TiN ([111] axis strained uniaxially by -1.2%) was studied in PBE, where its DOS near EF (about ±0.2 eV) equals 0.421 states/eV per atom, its mean Fermi velocity ⟨vF⟩ equals 7.049 10⁵ m/s, its strain energy per atom equals 1.847 meV per atom and its uniaxial tensile stress (negative in compression) equals -4.937 GPa.
orthorhombic Ag2SO4 [Fddd] (-2% biaxial strain in the (100) plane) was studied in PBEsol, where its CBM effective mass equals 0.48 m₀.
hexagonal ZnNaCO3F [P-6m2] (at 6 GPa) was studied in GW (G0W0@PBE), where its calculated energy gap equals 4.93 eV.
NaCl ([111] axis strained uniaxially by -3%) was studied in PBE+D3, where its static dielectric constant κ equals 6.5. In experiments on unstrained NaCl (Fm-3m), the static permittivity is 5.9.
Within LDA, rhombohedral V2CO [R-3m] is found to have a formation enthalpy of -1.41 eV atom⁻¹.
rhombohedral Pt3CaSrO8 [R3m] ([11-20] axis strained uniaxially by -2.4%) was studied in HSE06@PBE, where its calculated energy gap equals 2.53 eV.
cubic LaB6 [Pm-3m] ((001) in-plane biaxial strain of +1.5%) was studied in PBE, where its calculated energy gap equals 0.00 eV.
Within LDA, BaCaTi2O6 [P4/mmm] (P4/mmm order with 67% unlike pairs) is found to have a total-energy difference E − E(ordered Fm-3m) of -8.514 meV per atom.
ZrTiO4 [I-4m2] (+1.2% uniaxial strain along [110]) was studied in rigid-ion Morse (force field), where its strain energy per atom equals 1.111 meV per atom and its uniaxial tensile stress (negative in compression) equals 2.313 GPa.
Heusler SnMnRh2 was studied in TPSS, where its volume equals 15.2 Å3/atom. When it is measured, the volume is 15.27 Å³/atom (diffraction).
Within PBE, YSc2AlN4 [Cm] (remark: doubtful: the gap is so narrow that the bands may be inverted) is found to have a directionally averaged hole effective mass (harmonic mean) of 0.423 m₀.
Within r2SCAN, trigonal ZnCdS2 [P3m1] is found to have a CBM effective mass of 0.18 m₀.
orthorhombic TiZrSr2O6 [Amm2] was studied in MACE-MPA-0 (machine-learned potential), where its frequency of the lowest Γ-point optical mode (negative values denote imaginary frequencies) equals 62.32 cm^-1.
monoclinic ZnMg5O6 [C2/m] ((001) in-plane biaxial strain of -3%) was studied in WC, where its calculated energy gap equals 3.63 eV.
Within PBE+D3, orthorhombic Al3AsSb2 [Imm2] (remark: doubtful) is found to have a CBM effective mass of 0.09 m₀.
orthorhombic Zr2SrBaO6 [Imm2] ([001] axis strained uniaxially by +2.4%) was studied in PBE, where its volume equals 14.8 Å3/atom.
monoclinic Ga2In4P3As3 [Cm] was studied in PBEsol, where its formation enthalpy equals -0.23 eV atom⁻¹.
Cr2Nb2C3 [I4/mmm] was studied in PBE, where its net magnetization equals 0.21 μB/atom.
Within TPSS, Fe7Co4Ni3 [Pm] is found to have a net magnetization of 1.87 μB/atom.
Within PBEsol, trigonal NiPtFe [P3m1] ((11-20) in-plane biaxial strain of +0.8%) is found to have a DOS near EF (about ±0.2 eV) of 0.872 states/eV per atom, a mean Fermi velocity ⟨vF⟩ of 3.980 10⁵ m/s, a spin polarization near EF of -58.21 % and a maximum atom-resolved spin moment of 2.782 Bohr magnetons.
Within PBEsol, hexagonal Ni5Gd [P6/mmm] ([11-20] axis strained uniaxially by +1.5%) is found to have a DOS near EF (about ±0.2 eV) of 1.122 states/eV per atom, a spin polarization near EF of -12.22 %, a maximum atom-resolved spin moment of 6.869 Bohr magnetons, a strain energy per atom of 1.717 meV per atom and a uniaxial tensile stress (negative in compression) of 2.699 GPa.
rock-salt TaC [Fm-3m] was studied in r2SCAN, where its DOS near EF (about ±0.2 eV) equals 0.303 states/eV per atom and its mean Fermi velocity ⟨vF⟩ equals 9.986 10⁵ m/s.
Within PBEsol, wurtzite AlAs [P63mc] (remark: doubtful) is found to have a volume of 22.9 Å3/atom. Experimentally, AlAs (F-43m) has a volume of 22.67 Å³/atom (diffraction).
Within r2SCAN, monoclinic HfO2 [P2_1/c] is found to have a volume of 11.4 Å3/atom. Measurements on HfO2 (P21/c) find a volume of 11.53 Å³/atom (diffraction).